Calculated properties

Cd1 S3 Se1 Zn3 [Pm]
functional: HSE06@PBE
calculated minimum direct band gap: 2.708 eV

Ba2SrCr2O7 [I4/mmm]
functional: PBE+U
largest atomic spin magnetic moment: 2.090 μB

molybdenum
functional: r2SCAN
density of states within about 0.2 eV of the Fermi energy: 0.575 states/eV per atom
average vF: 8.247 10⁵ m/s

KYSn2O6 [Amm2], started as Cm
functional: AM05
remark: doubtful: it includes the strain energy of another functional's geometry
formation enthalpy: -2.03 eV/atom

ordered MoS1.5Se0.5 [P3m1], uniaxial [1-100] strain of -1.5%
functional: rSCAN
remark: doubtful: it includes the strain energy of another functional's geometry
energy relative to the unstrained structure: 6.720 meV/atom

Ga3ScO6 [R3], R3 order with 39% unlike pairs
functional: MACE-MPA-0+D3(BJ) (machine-learned potential)
energy relative to the R3 ordering with 50% unlike pairs: 0.866 meV/atom

ordered Si0.5Ge0.5 [Cm], (001) biaxial strain, ε = +3%
functional: PBE
remark: doubtful: the gap is so narrow that the bands may be crossed or inverted
calculated band gap: 0.04 eV
expt.: Si0.5Ge0.5 (alloy, amorphous): optical gap = 1.45 eV (film, hydrogenated a-Si,Ge:H, about 50 at.% Ge, glow discharge, Tauc plot)

ordered Ni2Si0.25Ge0.75 [P-6m2], under 8 GPa pressure
functional: PBE
volumetric strain: -3.984 %

Ba2ZrTiO6 [P4/mmm], -1.5% biaxial strain in the (001) plane
functional: PET-OMat-S (machine-learned potential)
volume per atom: 13.9 Å³/atom

Ag1 Bi2 In1 [Immm], (001) biaxial strain, ε = +2%
functional: PBE
remark: doubtful
energy relative to the unstrained structure: 3.241 meV/atom

In2SbBr [P-6m2]
functional: rev-vdW-DF2
ρ_calc: 5.245 g/cm3
average nearest-neighbour interatomic distance: 2.901 Å
a-axis lattice constant: 3.866 Å
unit-cell parameter c: 21.09 Å
average of the 3 shortest interatomic distances from the Sb site: 2.932 Å

Mg1 O6 Si2 Zn1 [R3], uniaxial [11-20] strain of -3.6%
functional: PBEsol
unit-cell parameter c: 13.79 Å
ρ_calc: 4.575 g/cm3
average nearest-neighbour interatomic distance: 1.799 Å
distance from magnesium to the closest atom in its first coordination shell: 1.975 Å
longest center-to-vertex distance in the Mg coordination polyhedron: 2.232 Å
mean transverse strain ε_trans: 1.030 %

Ge1 Ni1 Pt3 Si3 [Pm]
functional: r2SCAN
density of states within about 0.2 eV of the Fermi energy: 0.287 states/eV per atom

CaPb9Co2 [P6/mmm], on the lattice of CaMg9Co2
functional: PBE
density of states within about 0.4 eV of the Fermi energy: 0.706 states/eV per atom

Fe6 Ge6 Hf1 [P6/mmm], ferromagnetic
functional: PBE
density of states within about 0.4 eV of the Fermi energy: 0.902 states/eV per atom
spin polarization around the Fermi energy: -37.83 %
largest atomic spin magnetic moment: 1.384 μB
expt.: Fe6 Ge6 Hf1 (P6/mmm): ordered moment = 1.9 μB (for Fe, at a low temperature, by neutron diffraction, on a powder)

cubic lutetium dihydride, (111) biaxial strain, ε = +1%
functional: PBEsol
lowest ω_opt(Γ) (< 0 if imaginary): 969.3 1/cm

NbSI2, sheet
functional: r2SCAN
electron affinity (EA): 4.75 eV

Al2O3 [Pna21], +2.4% biaxial strain in the (010) plane
functional: SCAN
calculated band gap: 5.57 eV
expt.: unstrained Al2O3 (α, R-3c): band gap = 8.8 eV (300 K)

BaSrHf2O6 [P4/mmm], +4.5% shear strain between [001] and [110]
functional: PBE
remark: doubtful
mh* (harmonic average over directions): 1.370 m_0

Ga1 N2 Y1 [P3m1]
functional: vdW-DF2
remark: without LO-TO splitting
highest optical phonon frequency at Γ: 562 1/cm

MoNb2CN2 [P-6m2]
functional: MACE-MPA-0 (machine-learned potential)
formation enthalpy: -0.55 eV/atom

Sc3AlN4 [R-3m], +2% uniaxial strain along [11-20]
functional: r2SCAN
calculated minimum direct band gap: 1.923 eV

Ni3 Ru1 Si8 [C2/m], under 4.5 GPa pressure
functional: revTPSS
volume per atom: 13.0 Å³/atom

Co5 Fe4 Pt1 [Cmmm]
functional: PET-OMat-S (machine-learned potential)
lowest ω_opt(Γ) (< 0 if imaginary): -97.26 1/cm

O5 Ti1 W1 [Amm2]
functional: r2SCAN
volume per atom: 13.0 Å³/atom

rock-salt sodium hydride, (001) biaxial strain, ε = +0.5%
functional: SevenNet-0 (machine-learned potential)
energy relative to the unstrained structure: 0.085 meV/atom
average in-plane normal stress (+ tensile, − compressive): 0.194 GPa

In5P3As2 [Cm]
functional: PBE0@PBE
calculated band gap: 1.38 eV
expt.: In5P3As2 (alloy, F-43m): band gap = 0.93 eV (film, 4 K, photoluminescence)

ordered Ge0.75Si0.25O2 [R-3], (0001) biaxial strain, ε = +1.2%
functional: rigid-ion Morse (force field)
volume per atom: 8.8 Å³/atom

Ga1 N6 Sc2 Y3 [Cm]
functional: r2SCAN
average of the 5 shortest interatomic distances from the Ga site: 2.207 Å

w-boron nitride, (0001) biaxial strain, ε = -1.2%
functional: PBE+D4
volume per atom: 5.8 Å³/atom
expt.: unstrained BN (F-43m): volume = 5.91 Å³/atom (diffraction)

Pb2ScTaO6 [P4/mmm]
functional: MACE-MPA-0 (machine-learned potential)
volume per atom: 13.9 Å³/atom

Ag1 F4 Fe1 Li1 [Pc]
functional: PBE+U
magnetization M: 0.00 Bohr magnetons per atom